Simulation summary

We ran GGA-PBE on a (10-10)-oriented surface of wurtzite aluminium nitride (8.1 Å thick film) and found that its surface energy γ is 2.1 J/m^2.
When a phosphorus dopant on a carbon site (site 1 of 4) in ordered Ge<sub>0.5</sub>Si<sub>2</sub>Sn<sub>0.5</sub>C<sub>2</sub> [P3m1, #156] (site fraction 1/12) is calculated with PET-OMat-S (machine-learned potential), the substitutional energy is 0.8 eV.
We ran GGA-PBEsol on antifluorite dimagnesium germanide [Fm-3m, #225] and found that its a is 6.361 Å. In experiments on it, a = 6.394 Å (295 K, powder X-ray diffraction).
We ran PBE+D3(BJ) on a two-dimensional structure of ScSbSeTe<sub>2</sub> [R3m, #160] (1 monolayer) (remark: doubtful) and found that its valence band maximum below the vacuum level is 5.7 eV.
When MnNi2In [Fm-3m] is calculated with GGA-PBE, the a is 6.061 Å. Experiment gives it a = 6.071 Å (L2_1, X-ray diffraction).
When ordered Hf<sub>0.75</sub>Ti<sub>0.25</sub>O<sub>2</sub> [I-42m, #121] is calculated with GGA-PBEsol, the average volume per atom is 11 A^3/atom.
We ran PBE+D3 on a two-dimensional structure of AlBN<sub>2</sub> and found that its electron affinity χ is 1.4 eV.
When Zr substituting for Hf in Hf3InN4 [Pm-3m] (1 in 24) is calculated with GGA-PBE (remark: doubtful), the electronic density of states near the Fermi level (within about 0.4 eV) is 0.346 states/eV per atom.
When a two-dimensional structure of ordered GaTe<sub>0.5</sub>Se<sub>0.5</sub> [Cm, #8] (1 monolayer) is calculated with HSE06@PBE, the calculated direct gap E<sub>g</sub>,dir is 2.243 eV. Measurements on GaTe0.5Se0.5 (alloy, monoclinic, C2/m) find a band gap of 1.8 eV (nanostructure, photoluminescence).
When a two-dimensional structure of CoC<sub>2</sub>N<sub>2</sub>S<sub>2</sub> [C2/m, #12] (1 monolayer) is calculated with DFT-LDA, the work function is 4.9 eV.
We ran GGA-PBEsol on a (11-20)-oriented surface of TiTaC [R3m, #160] (4.6 Å thick film) and found that its mean nearest-neighbour distance is 2.050 Å, its z<sub>max</sub> − z<sub>min</sub> of the slab's atomic positions is 3.120 Å and its shortest interatomic distance is 2.007 Å.
When PbHg<sub>2</sub>SeTe<sub>2</sub> [Cm, #8] is calculated with r²SCAN, the average volume per atom is 34 A^3/atom.
When a calcium dopant on a lanthanum site in La<sub>2</sub>NP [R-3m, #166] (site fraction 1/14) is calculated with DFT-LDA, the electronic density of states near the Fermi level (within about 0.4 eV) is 0.246 states/eV per atom.
When ordered Hf<sub>0.25</sub>Ti<sub>0.75</sub>O<sub>2</sub> [Immm, #71] is calculated with MACE-MPA-0+D3(BJ) (machine-learned potential), the formation energy is -3.3 eV per atom.
When NaSrP [P-62m, #189] is calculated with GGA-PBE, the formation energy is -0.8 eV per atom.
We ran GGA-PBEsol on a (110)-oriented surface of NiCuZn<sub>2</sub> [Pmmm, #47] (8.4 Å thick film) (remark: doubtful) and found that its electronic density of states near the Fermi level (within about 0.2 eV) is 0.408 states/eV per atom.
When the (0001) surface of MnZn3 [P63/mmc] (4.3 Å film) is calculated with PET-OMat-S (machine-learned potential), the surface energy γ is 0.9 J/m^2.
When a neutral O vacancy (next to 2 W) in WO3 [P4/nmm] (32-atom cell, O-rich) is calculated with RPBE (remark: doubtful: it includes the strain energy of another functional's geometry), the formation energy is 3.0 eV.
We ran GGA-PBE on a lead dopant on an indium site in InAl<sub>3</sub>C<sub>3</sub> [P-6m2, #187] (site fraction 1/4) and found that its electronic density of states near the Fermi level (within about 0.4 eV) is 0.271 states/eV per atom.
We ran GGA-PBE on WTi<sub>3</sub>Se<sub>5</sub>Te<sub>3</sub> [P3m1, #156] and found that its electronic density of states near the Fermi level (within about 0.4 eV) is 0.522 states/eV per atom.
We ran HSE on a phosphorus dopant on a sulfur site in thallium bismuth disulfide (TlBiS<sub>2</sub>) [R-3m, #166] (doped with 12.5% phosphorus and biaxially strained by +1.5% in the (0001) plane) (remark: doubtful) and found that its net magnetic moment of the simulation cell (spin only) is 0.250 μB and its highest spin moment of any atom is 0.054 μB.
When ordered Sc<sub>0.5</sub>In<sub>0.5</sub>N [Pmmn, #59] is calculated with SevenNet-0 (machine-learned potential), the lowest zone-center optical phonon frequency (negative if imaginary) is 107.4 cm⁻¹.
We ran r²SCAN on zinc-blende InP [F-43m] and found that its VRH shear modulus G is 35.00 GPa, its aggregate Young's modulus Y (VRH) is 89.76 GPa, its C11 is 99.21 GPa, its C12 is 53.50 GPa, its C44 is 46.58 GPa and its polycrystalline Poisson's ratio ν (Hill average) is 0.282. As measured, it has a shear modulus of 33 GPa, a Young's modulus of 89 GPa, a C11 of 101.1 GPa, a C12 of 56.1 GPa, a C44 of 46 GPa (cubic ZnS structure) and a Poisson's ratio of 0.36.
When hafnium(IV) silicate (HfSiO<sub>4</sub>) [P2, #3] is calculated with GGA-PBE, the calculated band-gap energy is 4.8 eV. As measured, HfSiO4 (amorphous) has a band gap of 6.0 eV.